formula & space group & case & expt. & theory & average volume per atom [Å³/atom] \\
\hline
Zn$_4$Ca$_3$BaGe$_4$ & #12 & - & - & vdW-DF2 & 25.6 \\
Sb2AlNAs2 & P3m1 & - & - & r2SCAN+SOC & 24.2 \\
SiGe & P-6m2 & - & - & PBEsol & 21.3 \\
low-pressure Mg$_3$BN$_3$ & - & +0.5% biaxial strain in the (11-20) plane & unstrained Mg3BN3 (P63/mmc): volume = 12.46 Å³/atom (diffraction) & HSE06 & 12.4 \\
MgZnS2 & I-42d & - & - & PBEsol & 20.8 \\
cubic Cs$_{2}$NaAsBr$_{6}$ & Fm$\bar{3}$m & - & - & PBEsol & 33.3 \\
CuPd$_2$Mn & #225 & - & - & r2SCAN+rVV10 & 13.8 \\
Si2C3 & I-4m2 & at 10 GPa & - & SCAN & 9.0 \\
Ga$_2$ZnAg$_2$ & #164 & - & - & HSE06 & 18.4 \\
GaZn$_2$LiO$_4$ & #121 & - & - & r²SCAN & 11.3 \\
TlLiMg3O4 & Cm & - & - & HSE06 & 12.7 \\
Ti2SSeTe2 & P3m1 & - & - & r2SCAN+rVV10 & 24.4 \\
Hf$_3$N$_2$ & #160 & - & - & r²SCAN & 13.9 \\
Pd$_2$La$_2$GeAs & #187 & at 4 GPa & - & BEEF-vdW & 22.2 \\
ZnAg$_2$F$_4$ & #82 & - & - & PBEsol & 20.3 \\
Al$_2$Co$_2$Si & #164 & - & - & r2SCAN+rVV10 & 12.6 \\
ordered AlAs$_{0.6}$Sb$_{0.4}$ & #44 & +2% biaxial strain in the (001) plane & - & PBEsol & 25.8 \\
CaSr$_3$S$_2$O$_2$ & #65 & - & - & PBEsol & 21.5 \\
Zn$_2$AgHf & #216 & - & - & HSE12 & 16.9 \\
NH$_4$At & #44 & +1% biaxial strain in the (001) plane & - & PBEsol & 17.1 \\
TiAl3-type Pd$_3$Ta & - & +1.2% uniaxial strain along [100] & unstrained Pd3Ta (I4/mmm): volume = 15.01 Å³/atom (diffraction) & PET-MAD-S 1.6 (machine-learned potential) & 15.2 \\
spinel ZnGa2O4 & Fd-3m & - & - & r²SCAN & 10.4 \\
AgAuCuNbTe4 & P222 & - & - & HISS & 30.6 \\
OsGa3 & P42/mnm & at 6 GPa & - & PET-OMAD-S (machine-learned potential) & 16.9 \\